Task: estimate the r2SCAN result for Pd$_{16}$B$_{3}$(001) in C2/c.
Answer: r2SCAN-calculated energy of nondissociative adsorption of H$_{2}$O -0.55 eV

Q: What does r2SCAN give for Mn$_{3}$Ge$_{5}$(001) in P$\bar{4}$n2?
A: The r2SCAN-calculated energy of nondissociative adsorption of H$_{2}$O is -0.65 eV.

Q: What does r2SCAN give for LaAg$_{2}$In(111) in Fm$\bar{3}$m?
A: The surface formation energy is 1.0 J/m².

Q: What does r2SCAN give for V$_{8}$Cr(101) in I4/mmm?
A: The surface formation energy is 2.6 J/m².

Task: estimate the the study of a defect (r²SCAN+rVV10, against HSE06's band edges) result for an O interstitial defect ($\mathrm{O_{i}}$) in AgHg$_{2}$AlSe$_{4}$ in I$\bar{4}$2m.
Answer: defect formation energy (DFE) with E$_{F}$ at the center of the band gap, under defect-favoring growth conditions 2.86 eV and interstitial formation energy at mid-gap (elemental reference) -1.03 eV

Task: estimate the HSE06 result for Sr6Sn2O in P21/c.
Answer: calculated bandgap energy 0.5 eV

Q: What does r2SCAN give for the (1-10) surface of LuY17Bi6O36 in P1 (remark: may be polar)?
A: The surface formation energy is 1.1 J/m².

Q: What does r2SCAN give for Li2CaSiO4 in I-42m?
A: The enthalpy of formation is -2.9 eV/atom.

Q: What does r2SCAN give for the (211) surface of La3Au3Bi4 in I-43d (remark: may be polar)?
A: The surface formation energy is 0.8 J/m².

Q: What does r2SCAN give for C15b ZrNi$_{5}$?
A: The maximum atomic magnetic moment μ$_{max}$ is 0.72 μB, the magnetization is 0.25 T, the magnitude of the spin polarisation P at the Fermi energy is 60 % and the FM stabilisation energy against the most favourable competing order is 67 meV per magnetic atom.

Task: estimate the HSE06 result for K$_{3}$AgSn$_{3}$Se$_{8}$ in P4/nbm.
Answer: calculated min. direct gap 2.09 eV and calculated band gap in the presence of spin-orbit coupling 1.99 eV
Experiment gives K3AgSn3Se8 (P4/nbm) a band gap of 1.8 eV.

Q: What does r2SCAN give for FeBe in Pm$\bar{3}$m (no spin)?
A: The enthalpy of formation is 0.3 eV/atom.

Task: estimate the r2SCAN result for Mo$_{2}$IrB$_{2}$ in Pnnm.
Answer: atomic volume 11 Å^3/atom
In experiments on it, the volume is 11.20 Å³/atom (diffraction).

Task: estimate the r2SCAN result for V$_{64}$ZnSi$_{31}$C$_{32}$ in P$\bar{6}$m2.
Answer: D$_{calc}$ 5.31 g/cm³, decomposition energy (negative if stable) 41 meV per atom, E$_{coh}$ 5.97 eV/atom and DOS at the Fermi level 0.49 per eV per atom

Q: What does RPBE give for the (10-10) surface of Th2Mn12P7 in P-6?
A: The N adsorption energy (RPBE) is -1.71 eV.

Q: What does r2SCAN give for La$_{5}$Si$_{4}$ in P4$_{1}$2$_{1}$2 (remark: the magnetic order is undecided)?
A: The maximum atomic magnetic moment μ$_{max}$ is 0.22 μB, the magnetization is 0.09 T, the magnitude of the spin polarisation P at the Fermi energy is 23 % and the FM stabilisation energy against the most favourable competing order is 2 meV per magnetic atom.

Task: estimate the r2SCAN result for Ho$_{2}$Au$_{2}$In(100) in P4/mbm.
Answer: vacuum work function 4.2 eV

Q: What does r²SCAN+rVV10 give for YTaGe in P4/nmm?
A: The atomic volume is 21 Å^3/atom.

Task: estimate the r²SCANh result for In4Se3S2 in C2/m.
Answer: calculated bandgap energy 0.5 eV

Q: What does DD-r²SCANH with spin-orbit coupling give for KLiSe$_{2}$O$_{7}$ in P$\bar{1}$?
A: The calculated bandgap energy is 7.9 eV.

Q: What does r²SCANh give for Mg$_{8}$Hg$_{7}$PbSi$_{16}$As$_{32}$ in I$\bar{4}$?
A: The magnetic moment per atom is 0.0 Bohr magnetons per atom.

Q: What does r²SCANh give for Ba$_{8}$Ta$_{7}$WO$_{16}$N$_{8}$ in P4mm?
A: The enthalpy of formation is -2.6 eV/atom.

Task: estimate the r²SCAN+U result for the (101) surface of Fe8TaO4(PO4)7 in P1 (remark: perhaps lowered by a distortion).
Answer: surface formation energy 0.6 J/m²

Q: What does r2SCAN give for TiCuGa$_{2}$ in P4/mmm?
A: The magnetic moment per atom is 0.0 Bohr magnetons per atom.

Q: What does r²SCAN, with HSE06's ε∞ give for SrRhTeO$_{6}$ in P312?
A: The static relative permittivity is 10.

Task: estimate the PBEsol+U+V result for CuV$_{2}$O$_{6}$ in P$\bar{1}$ (element: Cu).
Answer: average linear-response Hubbard U 10.05 eV, mean extended Hubbard parameter V for metal–ligand pairs (linear response) 1.52 eV and d-projected weight at the valence-band maximum (VBM) within PBEsol+U+V 5 %

Task: estimate the r²SCAN+rVV10 result for ZrTaN(110) in P4/nmm.
Answer: vacuum work function 3.9 eV

Q: What does r2SCAN give for Cu$_{2}$ZnIn$_{2}$S$_{5}$ in Cm?
A: The r2SCAN high-frequency relative permittivity is 8.13.

Q: What does r2SCAN give for ordered BaW$_{0.875}$Mo$_{0.125}$N$_{3}$(100) in P1 (remark: may be polar)?
A: The surface formation energy is 0.9 J/m².

Task: estimate the HSE06 result for Rb$_{2}$CuVS$_{4}$ in Fddd.
Answer: calculated min. direct gap 2.59 eV and calculated band gap in the presence of spin-orbit coupling 2.32 eV

Task: estimate the r2SCAN result for monoclinic Cu$_{2}$SiS$_{3}$(010).
Answer: surface formation energy 0.5 J/m²

Task: estimate the PBEsol result for Cr$_{3}$RhN in Pm$\bar{3}$m.
Answer: D$_{calc}$ 8.40 g/cm³, decomposition energy (negative if stable) 28 meV per atom and DOS at the Fermi level 1.13 per eV per atom